DFT results

Compound & Symmetry & Case & Method & Remark & Result & measured \\
\hline
hcp Dy & P6$_{3}$/mmc & - & vdW-DF-cx & - & K$_{0}$ 43 GPa & bulk modulus 40.5 GPa (α, hcp, 300 K) \\
NaBO$_{2}$ & R$\bar{3}$c & - & MS2 & - & calculated lowest direct bandgap 4.58 eV & - \\
bertrandite Be$_{4}$Si$_{2}$O$_{7}$(OH)$_{2}$ & - & - & r2SCAN+D3 & - & K$_{0}$ 75 GPa & bulk modulus 70 GPa (bertrandite, single crystal, isothermal, static compression) \\
rock-salt CoO & Fm-3m & - & BEEF-vdW & in its own antiferromagnetic order & magnetization M 0.0 μ_B/atom & - \\
MgCu2-type HfMo$_{2}$ & - & - & vdW-DF3-opt2 & - & magnetization M 0.0 μ_B/atom & - \\
RbCuZrSe3 & Cmcm & on the r2SCAN+rVV10 structure & r2SCANh & - & calculated E$_{gap}$ 1.0 eV & band gap 0.95 eV (diffuse reflectance) \\
zinc-blende ZnSe & - & structure from r2SCAN relaxation & DD-RSH-CAM with spin-orbit coupling & - & calculated lowest direct bandgap 2.91 eV & band gap 2.82 eV \\
1T-TiS$_{2}$ & - & - & optB86b-vdW & - & formation enthalpy -1.4 eV per atom & formation enthalpy -407 kJ/mol, or -1.406 eV/atom (powder, thermochemical tables of Kubaschewski et al.) \\
pyrite-type OsS$_{2}$ & - & - & r²SCAN & - & lattice parameter a 5.648 Å & a = 5.63 Å (C2 (pyrite type), diffraction) \\
WTe2 & Pmn21 & - & vdW-DF2 & without LO-TO splitting & highest-frequency Γ mode without LO–TO splitting 210 cm-1 & - \\
Ce15B8N25 & R-3c & - & revPBE & - & magnetization M 0.1 μ_B/atom & - \\
CuSO$_{4}$ & Pnma & - & r2SCAN+U & in its own antiferromagnetic order & magnetization M 0.0 μ_B/atom & - \\
Ca$_{5}$(BO$_{3}$)$_{3}$F & Cm & - & revTPSS & - & atomic volume 13 Å^3/atom & volume 12.59 Å³/atom (diffraction) \\
double perovskite Ba$_{2}$MgWO$_{6}$ & - & - & PBEsol & of the electrons alone, at long wavelengths & refractive index (RI) 2.15; n$_{max}$ − n$_{min}$ 0.000 & - \\
Fe7C3 & Pnma & - & r2SCAN+D4 & - & atomic volume 9 Å^3/atom & volume 9.31 Å³/atom (diffraction) \\
LaOBr & P4/nmm & - & MS2 & - & formation enthalpy -3.1 eV per atom & - \\
La2ZrS5 & Pnma & - & PBE0 & - & formation enthalpy -2.3 eV per atom & - \\
B2 MgAg & Pm-3m & - & revPBE+D3 & - & K$_{0}$ 78 GPa & bulk modulus 65.5 GPa (beta', single crystal, 300 K, from single-crystal elastic constants) \\
1T-TiSe$_{2}$ & P$\bar{3}$m1 & - & PBE & without LO-TO splitting & highest-frequency Γ mode without LO–TO splitting 287 cm-1 & - \\
alpha-CsCl & - & structure from r2SCAN with the rVV10 vdW correction & r2SCAN with spin-orbit coupling, by independent particles and with the shift to HSE06's gap, at long wavelengths & - & refractive index (RI) 1.68; n$_{max}$ − n$_{min}$ 0.000 & refractive index 1.712 (cubic, single crystal, at 300 nm, 298 K) \\
Cs$_{2}$In$_{2}$(Te$_{4}$O$_{10}$)(TeO$_{3}$)$_{2}$ & P$\bar{1}$ & - & PBEsol & - & lattice parameter a 5.806 Å; unit-cell parameter b 7.799 Å; unit-cell edge length c 11.172 Å; unit-cell parameter α 78.56 degrees; γ 70.90 degrees & - \\
cubic BaTiO3 & Pm-3m & - & HSEsol & - & lattice parameter a 3.946 Å & a = 4.012 Å (cubic perovskite, above 200 C) \\
tetragonal BaWO$_{4}$ & - & - & MS2 & - & K$_{0}$ 62 GPa & bulk modulus 52 GPa (scheelite, 300 K, powder x-ray diffraction under pressure) \\
α-TeO$_{2}$ & P4$_{1}$2$_{1}$2 & - & PBE & - & calculated E$_{gap}$ 2.8 eV & optical gap 3.69 eV (from a Tauc plot for an indirect gap, at room temperature, by diffuse reflectance, on a powder) \\
half-Heusler YPtSb & - & - & r2SCAN+rVV10 & - & atomic volume 24 Å^3/atom & volume 23.05 Å³/atom (diffraction) \\
Bi$_{12}$GeO$_{20}$ & I23 & - & r2SCAN0 & - & lattice parameter a 10.138 Å & a = 10.143 Å (cubic, single crystal) \\
AlTi$_{4}$N$_{3}$ & P6$_{3}$/mmc & - & MS2 & - & K$_{0}$ 214 GPa & bulk modulus 185 GPa (sound velocities) \\
Rb5Li6B11O22 & C2 & - & HSE06+D3 & - & atomic volume 12 Å^3/atom & volume 12.34 Å³/atom (153 K, diffraction) \\
La3Te4 & I-43d & - & revPBE & - & formation enthalpy -1.6 eV per atom & - \\
Tl2Hg3S4 & C2/c & on the r2SCAN+rVV10 structure & HISS & - & calculated E$_{gap}$ 2.6 eV & optical gap 2.05 eV (at an unstated temperature) \\
YBCO (Ba2YCu3O7) & - & - & r2SCAN+U & without LO-TO splitting & highest-frequency Γ mode without LO–TO splitting 584 cm-1 & - \\
ScNi2 & Fd-3m & - & BEEF-vdW & - & atomic volume 14 Å^3/atom & volume 13.72 Å³/atom (diffraction) \\